DFT results

Within PBEsol, BeCdHgSe3 (space group P3m1) is found to have a heat of formation of -0.4 eV atom⁻¹.

La2MnVO6 (space group P4/mmm) was studied in PBE, where its mean density of states in a window of roughly ±0.2 eV centred on EF equals 0.428 states/eV per atom, its degree of spin polarisation around EF equals 25.20 % and its largest local spin magnetic moment μ_spin equals 3.125 μ_B.

Within PBEsol, NaCl-type LuBi (under uniaxial strain of +1.6% in the [111] direction) is found to have a mean density of states in a window of roughly ±0.2 eV centred on EF of 0.153 states/eV per atom, a ⟨vF⟩ of 7.559 10⁵ m/s, a strain energy of 1.387 meV/atom and a uniaxial stress (tension positive) of 1.006 GPa.

Within PBEsol, ordered Hf0.5Zr0.5 (space group Pm-3m) is found to have a D_calc of 10.40 g/cc, a mean nearest-neighbor separation of 3.035 Å, a unit-cell parameter a of 3.505 Å and a shortest distance between zirconium and a neighbouring atom of 3.035 Å.

Within MACE-MPA-0 (machine-learned potential), PbTiO3 (space group Imma) is found to have a heat of formation of -2.4 eV atom⁻¹. When PbTiO3 (distorted CaTiO3 type, P4mm) is measured, the formation enthalpy is -286.5 kcal/mol (298 K).

Sn2CGe (space group R3m) was studied in PBE, where its mean density of states in a window of roughly ±0.2 eV centred on EF equals 0.118 states/eV per atom.

ZrNbN2 (space group Imma) (under uniaxial strain of +0.5% in the [100] direction) was studied in PET-OMat-S (machine-learned potential), where its cell volume per atom equals 12 Å^3/atom.

Within PBE, WMoN2 (space group P-6m2) is found to have a heat of formation of -0.2 eV atom⁻¹.

Within optB86b-vdW, cubic diamond (C) is found to have a cell volume per atom of 6 Å^3/atom. In the lab, it shows a volume of 5.67 Å³/atom (313 K, diffraction).

Within PBE+U, Rb4CuVF8 (space group P4/mmm) is found to have a largest local spin magnetic moment μ_spin of 2.590 μ_B.

Within PBE+D3(BJ), ordered W0.75Mo0.25Se2 (space group Pmm2) (remark: doubtful) is found to have an electron effective mass of 0.74 m_e.

Within PBE, ZnSnN2 (space group R3m) is found to have a unit-cell parameter a of 3.423 Å, a cell length c of 16.62 Å, a D_calc of 6.265 g/cc and a mean nearest-neighbor separation of 2.064 Å.

ordered InTe0.25Se0.25S0.5 (space group P3m1) (P3m1 configuration, 25% heteroatomic pairs) was studied in PBE+D3(BJ), where its cell volume per atom equals 29 Å^3/atom.

PtSn2 (space group P-3m1) was studied in PBE+D3(BJ), where its mean density of states in a window of roughly ±0.2 eV centred on EF equals 0.453 states/eV per atom, its ⟨vF⟩ equals 9.523 10⁵ m/s, its VRH shear modulus G equals 21.59 GPa, its polycrystalline Young's modulus (Hill) equals 58.65 GPa, its single-crystal elastic constant C11 equals 86.22 GPa and its single-crystal elastic constant C12 equals 44.82 GPa.

Within PBE+U, CaGeCrO4 (space group Pnma) is found to have a net magnetization of 0.0 Bohr magnetons per atom.

Within PET-OMAD-S (machine-learned potential), LiRhPdBi (space group F-43m) (remark: without LO-TO splitting) is found to have a highest optical phonon frequency at Γ of 338 1/cm.

Ga2S2Te (space group I41md) (under biaxial strain of +3.6% in the (001) plane) was studied in LDA (remark: doubtful), where its hole eff. mass (directional harmonic avg.) equals 1.992 m_e.

Within PBE, CuNi2AgAl4 (space group P4/mmm) is found to have a mean density of states in a window of roughly ±0.2 eV centred on EF of 0.226 states/eV per atom.

HfNi2Si2 (space group I4/mmm) (+1% biaxial strain in the (100) plane) was studied in PET-MAD-S 1.6 (machine-learned potential), where its strain energy equals 2.280 meV/atom and its ⟨σ∥⟩ (tension positive) equals 2.631 GPa.

ordered Mg0.5Hg0.25Zn0.25S (space group Cm) (lattice fixed to that of Mg2HgZnSe4) was studied in PBEsol, where its mean nearest-neighbor separation equals 2.509 Å and its mean distance d_avg of the 4 nearest atoms from the S site equals 2.562 Å.

Within PBEsol, β-CsCl (under uniaxial strain of +2% in the [110] direction) is found to have a lowest optical-branch frequency at the BZ center (negative for an imaginary mode) of 93.38 1/cm and an average electronic part of the relative permittivity of 2.497. When unstrained CsCl (Pm-3m) is measured, the electronic permittivity is 2.62.

Within WC, MnVPAs (space group P3m1) is found to have a mean density of states in a window of roughly ±0.2 eV centred on EF of 0.709 states/eV per atom, a ⟨vF⟩ of 2.271 10⁵ m/s, a degree of spin polarisation around EF of -2.19 % and a largest local spin magnetic moment μ_spin of 1.791 μ_B.

Within PET-OMat-S (machine-learned potential), Fe3Co2Pd (space group P4/mmm) (remark: without LO-TO splitting) is found to have a highest optical phonon frequency at Γ of 260 1/cm.

wurtzite AlN (space group P63mc) (under uniaxial strain of +1.5% in the [11-20] direction) was studied in PBEsol, where its lowest optical-branch frequency at the BZ center (negative for an imaginary mode) equals 235.2 1/cm and its average electronic part of the relative permittivity equals 4.579. When unstrained AlN (P63mc) is measured, the electronic permittivity is 4.6.